First-principles data

Calculations on tetragonal Cu<sub>3</sub>Ga<sub>3</sub>SiSe<sub>8</sub> in P-4 with r²SCAN yield a bulk modulus of 58 GPa.
With r²SCAN, we obtain for orthorhombic WCoRuIr in Pmmm an energy of formation of -0.09 eV/atom.
Calculations on tetragonal CeBiOS<sub>2</sub> in P4/nmm with r2SCAN+rVV10 yield a field gradient Vzz (Bi) of -20.3 ×10²¹ V/m², a field gradient's asymmetry (Bi) of 0.19, a quadrupole coupling size (Bi) of 207 MHz, a highest NQR line (Bi) of 34.4 MHz, a field gradient Vzz (O) of 0.46 ×10²¹ V/m² and a field gradient's asymmetry (O) of 0.38.
Calculations on tetragonal Pd<sub>5</sub>PtAs in P4/mmm with r²SCAN (remark: metallic, and in good metals electrons carry most of the heat) yield an electronic thermal conductivity by Wiedemann Franz at 300 K of 63 W/(m K), a bulk over shear modulus of 3.24, a longitudinal sound speed of 4.58 km/s, a transverse sound speed of 2.14 km/s, a mean sound speed of 2.41 km/s, a Debye temperature of 287 K and a minimum lattice thermal conductivity of 0.79 W/(m K).
Calculations on tetragonal Ca<sub>2</sub>MgAsN in P4/mmm with HSE yield a theoretical least direct gap of 0.06 eV and a theoretical band gap with spin-orbit coupling of 0.00 eV.
With r²SCAN, we obtain for Rh2CuZn6 in C2/m a colour CIELAB (L*) of 80, a colour CIELAB (a*) of 0.00, a colour CIELAB (b*) of 7 and a colour CIELAB (C*) of 7.
Calculations on tetragonal Ca<sub>2</sub>MgZn<sub>3</sub>Sn<sub>4</sub> in P-4m2 with r²SCAN yield a mean Bader charge (Ca) of 1.43 e, a mean Bader charge (Mg) of 1.52 e, a mean Bader charge (Zn) of -0.16 e and a mean Bader charge (Sn) of -0.97 e.
Calculations on Ba3VO5 in I4/mcm with r2SCAN+U shifted to the HSE06 gap yield a theoretical onset above band gap of 0.89 eV, an onset of direct absorption at 10 per μm of 5.80 eV, a direct absorption at 589 nm of 0.00 per μm and an efficiency of an ideal solar cell 0.5 μm thick by direct absorption of 1.6 %.
With r2SCAN+rVV10, we obtain for rhombohedral CaAuBi in R3m a resistivity times mean free path along worst axis of 57.4 ×10⁻¹⁶ Ω m².
With r2SCAN+U+rVV10, we obtain for trigonal Cs<sub>3</sub>RbMn<sub>2</sub>Br<sub>9</sub> in P-3m1 a magnetisation of 0.20 T and a spin polarisation at Fermi level of 100 %.
Calculations on monoclinic CaMn<sub>2</sub>SbO<sub>4</sub> in C2/c with HSE yield a theoretical band gap of 0.00 eV.
With r2SCAN+U, we obtain for TlCuScF6 in C2 a site moments (Cu) of 0.81 μB.
With r2SCAN+rVV10 shifted to the HSE06 gap, we obtain for rhombohedral ordered Mg<sub>0.5</sub>Cd<sub>0.5</sub>Br<sub>2</sub> in R-3m a refractive index at long wavelengths of 1.92, an electronic permittivity of 3.68, a refractive index at 589 nm of 1.96, a birefringence at long wavelengths of 0.022, a birefringence at 589 nm of 0.024 and a Abbe number of 30.
Calculations on Na2BrCl in R-3m with r2SCAN shifted to the HSE06 gap yield an onset of direct absorption at 1 per μm of 5.57 eV, a theoretical onset above band gap of 0.05 eV, an onset of direct absorption at 10 per μm of 6.70 eV, a direct absorption at 589 nm of 0.00 per μm and an efficiency of an ideal solar cell 0.5 μm thick by direct absorption of 0.0 %.
With r²SCAN, we obtain for tetragonal CaCrOsP<sub>2</sub> in I-4m2 a magnetisation of 0.39 T and a spin polarisation at Fermi level of 24 %.
Calculations on Ba2Pd3AgSb4 in P-4m2 with r2SCAN+rVV10 yield a width of hyperbolic range of 0.00 eV and a mean interband ε2 from 800 to 2500 nm of 27.
Calculations on trigonal FeNi<sub>3</sub>Ga<sub>2</sub> in P-3m1 with r²SCAN yield a bulk modulus of 182 GPa.
Calculations on orthorhombic Rh<sub>2</sub>Pd<sub>3</sub>Pt<sub>3</sub> in Immm with r²SCAN yield a volume of 14.8 Å³/atom.
Calculations on tetragonal Ba<sub>3</sub>Sc<sub>2</sub>O<sub>5</sub>I<sub>2</sub> in I4/mmm with r2SCAN shifted to the HSE06 gap with spin–orbit coupling yield a refractive index at long wavelengths of 2.02, an electronic permittivity of 4.09, a refractive index at 589 nm of 2.07, a birefringence at long wavelengths of 0.017, a birefringence at 589 nm of 0.021 and a Abbe number of 31.
With r2SCAN+U+rVV10 shifted to the HSE06 gap, we obtain for monoclinic NaBaMnCl<sub>6</sub> in C2 a refractive index at 589 nm (at 33° from c) of 1.57, a refractive index at 589 nm (along b) of 1.73 and a refractive index at 589 nm (at 36° from a) of 1.88.
Calculations on Ag4Bi3InS8 in R-3m with r²SCAN yield an interband onset of 1.65 eV, a sunlight absorbed by an opaque piece of 57 %, a daylight through a 10 nm film of 26 %, a width of hyperbolic range of 0.00 eV and a mean interband ε2 from 800 to 2500 nm of 0.12.
With r2SCAN+rVV10, we obtain for Ba4SnTe5 in I4 an electron mass (in the ab plane) of 0.41 m_e and an electron mass (along c) of 0.50 m_e.
Calculations on rhombohedral Ca<sub>3</sub>Ni<sub>6</sub>GaB<sub>2</sub> in R-3m with r²SCAN (remark: metallic, and in good metals electrons carry most of the heat) yield a bulk over shear modulus of 2.06, a longitudinal sound speed of 5.60 km/s, a transverse sound speed of 3.04 km/s, a mean sound speed of 3.39 km/s, a Debye temperature of 423 K and a minimum lattice thermal conductivity of 1.1 W/(m K).
Calculations on Zr4RhZn3 in P4/mmm with r²SCAN yield a mean Bader charge (Zr) of 1.24 e, a mean Bader charge (Rh) of -1.71 e and a mean Bader charge (Zn) of -1.08 e.
With r²SCAN, we obtain for tetragonal InRuSbO<sub>6</sub> in P4<sub>2</sub>nm a sizes of spin moments (with spin-orbit coupling, Ru) of 1.15 μB.
Calculations on K2GeO3 in Cmc21 with r2SCAN shifted to the HSE06 gap yield a refractive index at 589 nm (along a) of 1.62, a refractive index at 589 nm (along b) of 1.61 and a refractive index at 589 nm (along c) of 1.60.
Calculations on monoclinic C<sub>16</sub>H<sub>24</sub>Cl<sub>4</sub>N<sub>2</sub>Pd in C2 with r2SCAN+rVV10 yield an electron mass (along b) of 1.1 m_e.
With r²SCAN, we obtain for orthorhombic V<sub>6</sub>ZnGa in Amm2 a volume of 13.5 Å³/atom.
With r²SCAN, we obtain for tetragonal Li<sub>4</sub>TaO<sub>5</sub> in I4/m an elastic constant (C11) of 131 GPa, an elastic constant (C12) of 48.5 GPa, an elastic constant (C13) of 52.2 GPa, an elastic constant (C33) of 318 GPa, an elastic constant (C44) of 78.8 GPa and an elastic constant (C66) of 51.7 GPa.
With r²SCAN, we obtain for lacunar spinel GaV<sub>4</sub>Se<sub>8</sub> in F-43m a net moment of 0.38 μB/atom. In experiments on GaV4Se8 (rhombohedral distorted lacunar spinel, R3m), the saturation moment per atom is 0.06538 μB (1.8 K, SQUID magnetometry).
With r²SCAN, we obtain for orthorhombic RbLu<sub>2</sub>CuSe<sub>3</sub>S in Cmcm a hole mass (along a) of 0.71 m_e, a hole mass (along c) of 1.1 m_e and a hole mass (along b) of 2.9 m_e.
With r²SCAN, we obtain for tetragonal La<sub>2</sub>Ni<sub>4</sub>BiSb<sub>3</sub> in P-4m2 a states at Fermi level with spin-orbit coupling of 0.46 per eV per atom.